* orthophosphoric acid in P21/c: rev-vdW-DF2 cell parameter a 5.782 angstrom, length of lattice vector b 4.785 angstrom, c lattice constant 11.536 angstrom, crystallographic angle β 95.39 °
* Li2SiO3 in Cmc21: HSE06 hybrid DFT computed smallest direct gap 7.49 eV
* delta-TaN in Fm-3m: HSE06+D3 average volume per atom 10.2 Å³ per atom [measured: TaN (P6/mmm): volume 11.31 Å³/atom (diffraction)]
* C14 ScMn2 in P63/mmc: RPBE average volume per atom 15.3 Å³ per atom